[DFT-r2SCAN] Rh4PbBi (F-43m): density = 12.86 g/cm^3, decomposition energy (negative if stable) = 294 meV per atom, cohesive energy Ec = 4.30 eV/atom, electronic DOS g(EF) = 0.81 per eV per atom
[PBEsol, harmonic] BiTh₂N₂ (I4/mmm), element: Bi: 1D u_rms (Bi, 298 K, PBEsol) = 0.147 Å
[linear response in PBEsol] Ba2RhGe (Amm2): λep = 0.74
[DFT-r2SCAN] MgMn₃S₄ (Pm3̄m): electron effective mass m* = 1.68 m₀
[r2SCAN+rVV10] KGaTe₂ (I4/mcm): ΔHf = -0.84 eV/atom
[vdW-DF-cx] Ge₂Br (P3̄m1): density = 4.52 g/cm^3, decomposition energy (negative if stable) = 59 meV per atom
[r2SCAN+rVV10] CaPb2WO6 (R3): atomic volume = 14.2 A^3/atom
[DFT-r2SCAN] BaSrNBr (R3̄m): high-frequency relative permittivity = 4.85
[r2SCAN+D3] Lu₂PtH₂Se (P6̄m2): density = 11.40 g/cm^3
[DFT (LDA)] BaH2S2 (R-3m): TD-DFT optical penetration depth δp at λ = 30.4 nm = 133.8 nm, TD-DFT optical penetration depth δp at λ = 58.4 nm = 9.9 nm, reflectance at a wavelength of 30.4 nm from time-dependent density functional theory = 0.32 %, reflectance at a wavelength of 58.4 nm from time-dependent density functional theory = 11.8 %, 1/e absorption depth at 30.4 nm normalised to that at 58.4 nm = 13.5
[DFT-HSE06] Ca₂CdAs₂ (Cmc2₁): calculated Eg = 1.55 eV; vs observed: band gap = 1.0 eV (UV/vis absorption)
[DFT-r2SCAN] Ca₂AcHF₆ (Imm2): ΔHf = -3.81 eV/atom
[r2SCAN+rVV10] Rb₂LiYCl₆ (Fm3̄m): net magnetization = 0.00 μB per atom
[r2SCAN with spin-orbit coupling] delafossite AuAlO₂ (R3̄m): r2SCAN spin splitting at the valence band maximum = 0.000 meV, valence-band-edge Rashba constant calculated with r²SCAN = 0.00 eV Å, r²SCAN spin-splitting energy ΔE at the CBM = 0.000 meV, CBM Rashba splitting parameter calculated with r²SCAN = 0.00 eV Å, valley splitting energy at the top of the valence band with the r2SCAN meta-GGA = 0.000 meV
[DFT-r2SCAN] RbCa(CO₃)F (P6̄m2): ΔHf = -2.60 eV/atom
[DFT-HSE06] BiNbO4 (P2/c): atomic volume = 13.2 A^3/atom; vs observed: BiNbO4 (P-1): volume = 13.55 Å³/atom (diffraction)